defect chalcopyrite Al2ZnSe4 by r²SCAN -> mass per unit volume 4.27 g/cc, decomposition energy ΔEd (compound minus competing phases) -30 meV per atom, E_coh per atom 3.67 eV per atom; vs experiment: density 4.37 g/cm³ (direct experimental density, not x-ray)
AgCl6 (space group R-3, No. 148) by GGA-PBE -> net magnetic moment μ 0.00 Bohr magnetons per atom
ordered Na0.5Li0.5AuGe (space group Imm2, No. 44) by r²SCAN -> net magnetic moment μ 0.00 Bohr magnetons per atom
Mn2BiSrO6 (space group P2_1/m, No. 11) by r2SCAN+U -> net magnetic moment μ 0.70 Bohr magnetons per atom
GaIn3Ti5 (space group P6_3/mcm, No. 193) by GGA-PBE -> net magnetic moment μ 0.00 Bohr magnetons per atom
Ti2CO (space group R-3m, No. 166) by r²SCAN -> ΔEf -1.96 eV per atom
Nb3SnS6 (space group P6_322, No. 182) by r2SCAN+rVV10 -> decomposition energy for release of solid S 1.07 eV per S atom, first-step mass loss due to S release 5.4 %
Rb3As7 (space group P2_1, No. 4) by r2SCAN+rVV10 -> theoretical Eg^dir 1.58 eV
NaLaSb (space group P4/nmm) by r²SCAN -> volume 30.4 Å³ per atom
HgAgSCl (space group Pbam, No. 55) by r2SCAN+D3 -> ΔEf -0.49 eV per atom
MnSrTeO6 (space group P312, No. 149) by r2SCAN+rVV10 -> net magnetic moment μ 0.00 Bohr magnetons per atom
Hf2NS2 (space group R-3m, No. 166) by r2SCAN+rVV10 -> mass per unit volume 8.46 g/cc, decomposition energy ΔEd (compound minus competing phases) 127 meV per atom, E_coh per atom 6.65 eV per atom, density of states at the Fermi energy 0.21 per eV per atom
Ba2RhIr2B2 (space group C2/m) by r²SCAN -> mass per unit volume 10.31 g/cc, E_coh per atom 5.53 eV per atom, density of states at the Fermi energy 0.47 per eV per atom
Re2HfB2C (space group P4/mmm, No. 123) by r²SCAN -> mass per unit volume 13.61 g/cc, decomposition energy ΔEd (compound minus competing phases) 575 meV per atom, E_coh per atom 6.94 eV per atom, density of states at the Fermi energy 0.34 per eV per atom
GaCu2TlTe4 (space group I-4, No. 82) by r²SCAN -> mass per unit volume 6.45 g/cc, decomposition energy ΔEd (compound minus competing phases) 20 meV per atom, E_coh per atom 2.98 eV per atom, density of states at the Fermi energy 0.009 per eV per atom
ThHO (space group F-43m, No. 216) by GGA-PBE -> net magnetic moment μ 0.00 Bohr magnetons per atom
Sr4RbSb2I3 (space group R-3m, No. 166) by HSE06 -> theoretical VBM–CBM gap 1.95 eV
AlAcSi2 (space group P-3m1, No. 164) by r²SCAN -> modulus of rigidity 37 GPa, modulus of elasticity in tension 95 GPa
AuHg2Te2Cl (space group C2, No. 5) by r2SCAN+rVV10 -> net magnetic moment μ 0.00 Bohr magnetons per atom
IrGe3BAs4 (space group P1, No. 1) by r²SCAN -> net magnetic moment μ 0.00 Bohr magnetons per atom
PtK2As2 (space group Cmmm, No. 65) by GGA-PBE -> theoretical VBM–CBM gap 0.00 eV
RbAlSi (space group P4/nmm) by r2SCAN+rVV10 -> K0 25 GPa
Mg3BN3 (space group P6_3/m, No. 176) by r²SCAN -> volume 12.8 Å³ per atom; vs experiment: Mg3BN3 (P63/mmc): volume 12.46 Å³/atom (diffraction)
BiK4Cs2P (space group P4/mmm, No. 123) by HSE06 -> theoretical Eg^dir 1.43 eV
WTaNaO6 (space group R3, No. 146) by r²SCAN -> mass per unit volume 6.24 g/cc, decomposition energy ΔEd (compound minus competing phases) 71 meV per atom, E_coh per atom 6.36 eV per atom
Bi2Ge2TeSe4 (space group P-3m1, No. 164) by r2SCAN+D4 -> ΔEf -0.27 eV per atom
TiNaO2F (space group Pna2_1, No. 33) by r²SCAN -> volume 11.1 Å³ per atom
elpasolite Cs2KInF6 (space group Fm-3m) by HSE06 -> ΔEf -2.86 eV per atom
CaTlI3 (space group Pm-3m, No. 221) by r2SCAN+rVV10 -> volume 43.9 Å³ per atom
AuRbTeO6 (space group Imma, No. 74) by r²SCAN -> K0 110 GPa
LiVS2 (space group P-3m1) by r²SCAN -> maximum local moment m_max 1.62 Bohr magnetons, saturation magnetisation μ_0M_s 0.00 T, abs(P(EF)) 0.0 %, min(E_non-FM) − EFM -48 meV per magnetic atom
TiNa8Ge3O12 (space group P2, No. 3) by a learned potential, on a structure that the potential relaxed and DFT didn't -> MLIP-relaxed volume (no DFT relaxation) 10.44 Å³ per atom, MLFF formation energy E_form of the MLFF-optimised structure without DFT re-optimisation -2.149 eV per atom, MLIP energy above competing phases (MLIP-relaxed structure, no DFT relaxation) 71 meV per atom